According to HSE06+BSE, CaF$_{4}$Hg (space group P4/mmm) has an E$_{B}$ of the lowest-lying direct exciton of 1.373 eV and a n$_{BSE}$(589 nm) of 1.720.
According to WC, C$_{2}$HfTi (space group Pmmn) (at the lattice parameters of HfZrC$_{2}$) has a density of states N(E) averaged over approximately E$_{F}$ ± 0.2 eV of 0.162 states/eV per atom.
According to DFT (PBEsol), güggenite (Cu$_{2}$MgO$_{3}$) has a volume per atom of 10.0 Å³ per atom. As measured, Cu2MgO3 (Pmmn) has a volume of 9.94 Å³/atom (diffraction).
At the Stillinger-Weber (force field) level, Cd$_{2}$SeTe (space group P3m1) shows a volume per atom of 30.7 Å³ per atom.
At the DFT (PBEsol) level, C$_{2}$MoV$_{3}$ (space group P-3m1) shows a bulk modulus K of 247 GPa.
According to DFT-LDA, PSSeZr$_{2}$ (space group P2/m) has a theoretical band gap of 0.00 eV.
According to r2SCAN meta-GGA, CaZrN2 (space group R-3m) (at 3 GPa) (remark: without LO-TO splitting) has a highest-frequency Γ mode without LO–TO splitting of 626 cm-1.
According to vdW-DF2, TlGeSbI6 (space group P312) has a volume per atom of 45.6 Å³ per atom.
According to r2SCAN+D3(BJ), Ag$_{2}$GaZn (space group I-4m2) has a theoretical band gap of 0.00 eV.
At the HSE06+D3(BJ) level, HfSSe (space group P3m1) (pressure: 1 GPa) shows a theoretical band gap of 0.81 eV.
At the r2SCAN meta-GGA level, BIr$_{6}$Y$_{2}$ (space group Fm-3m) shows a density of states N(E) averaged over approximately E$_{F}$ ± 0.2 eV of 0.427 states/eV per atom.
At the DFT (PBEsol) level, In4GaAs5 (space group Imm2) (-3% uniaxial strain along [100]) shows a volume per atom of 26.6 Å³ per atom.
According to TASK, Al$_{2}$GaIn$_{3}$N$_{6}$ (space group P3m1) has a theoretical band gap of 1.36 eV.
According to WC, Br$_{2}$ClIK$_{4}$ (space group I-4) (remark: doubtful) has a m$_{h}$* (harmonic average over directions) of 8.535 mₑ.
At the DFT (PBEsol) level, Hg$_{4}$S$_{2}$SeTe (space group I-42m) (at the lattice parameters of Cd$_{4}$S$_{2}$SeTe) shows a lowest ω$_{opt}$(Γ) (< 0 if imaginary) of 15.98 cm-1.
At the DFT-LDA level, InGaSSe (space group P63mc) shows a theoretical band gap of 0.54 eV.
At the OFR2 level, TeZn shows a volume per atom of 27.8 Å³ per atom. Experiment gives it a volume of 28.22 Å³/atom (diffraction).
At the PBEsol+D3 level, LiSr2NS (space group P4/mmm) shows a lowest ω$_{opt}$(Γ) (< 0 if imaginary) of 27.53 cm-1.
At the r2SCAN+rVV10+SOC level, CdSnTe$_{4}$Zn$_{2}$ (space group I-4) shows a volume per atom of 33.4 Å³ per atom.
According to HSE06 hybrid DFT, In2ScGaN4 (space group R3m) has a theoretical lowest direct bandgap of 2.430 eV.
At the DFT (PBEsol) level, AgCsSe (space group P6$_{3}$/mmc) (remark: doubtful: the gap is so narrow that the bands may be inverted) shows a conduction-band effective mass of 0.05 mₑ.
At the HSE06 hybrid DFT level, CuFPSr (space group P4/nmm) shows a density of states N(E) averaged over approximately E$_{F}$ ± 0.2 eV of 0.289 states/eV per atom, a polycrystalline shear modulus in the Voigt-Reuss-Hill approximation of 36.87 GPa, a Hill Young's modulus E$_{H}$ of 94.10 GPa, an elastic modulus C$_{11}$ of 136.0 GPa, an elastic modulus C$_{12}$ of 35.59 GPa and an elastic modulus C$_{13}$ of 51.28 GPa.
According to DFT (PBEsol), AgLiO$_{4}$Sr$_{2}$ (space group P4/mmm) (remark: doubtful) has an orientationally averaged electronic relative permittivity ε$_{r}$,∞ of 4.792 and a directionally averaged long-wavelength refractive index of 2.189.
At the DFT-LDA level, CoIrV (space group P6$_{3}$/mmc) (under biaxial strain of +1.5% in the (0001) plane) shows a density of states N(E) averaged over approximately E$_{F}$ ± 0.2 eV of 0.697 states/eV per atom, an E$_{strain}$ of 10.80 meV atom⁻¹ and an average in-plane normal stress (+ tensile, − compressive) of 9.945 GPa.
At the r2SCAN meta-GGA level, L21 Co$_{2}$FeGa (under uniaxial strain of +0.75% in the [111] direction) shows a lowest ω$_{opt}$(Γ) (< 0 if imaginary) of 219.7 cm-1.
At the r2SCAN meta-GGA level, scheelite-type CaMoO4 (space group I41/a) shows an ε(0) of 10.9. When it is measured, the static permittivity is 10.79 (scheelite, tetragonal, ceramic, microwave dielectric measurement).
According to MACE-MPA-0 (machine-learned potential), N$_{5}$NbTa$_{3}$V (space group P3m1) has a lowest ω$_{opt}$(Γ) (< 0 if imaginary) of 53.13 cm-1.
At the DFT (PBEsol) level, Cu$_{5}$GaZr (space group P4/mmm) shows a volume per atom of 14.3 Å³ per atom.
According to r2SCAN meta-GGA, beta-cristobalite SiO2 (space group I-42d) (+2% uniaxial strain along [110], other dimensions held) has an E$_{strain}$ of 0.698 meV atom⁻¹ and a σ$_{uniaxial}$ (tensile > 0) of 1.176 GPa.
According to r2SCAN meta-GGA, PtAu (space group P4/mmm) (3 + 3 superlattice) has a bulk resistivity at room temperature of 21.3 micro-ohm cm. When Au0.5Pt0.5 (alloy) is measured, the resistivity is 43.5 μΩ cm (quenched single-phase solid solution, approximate maximum near 50% Au).
According to DFT (PBEsol), Li2BaSrAs2 (space group P-3m1) has an E$_{form}$ of -1.02 eV per atom.
At the HSE06 hybrid DFT level, GaHPRb (space group P6$_{3}$mc) (at the lattice parameters of RbAlPH) shows a theoretical lowest direct bandgap of 2.578 eV.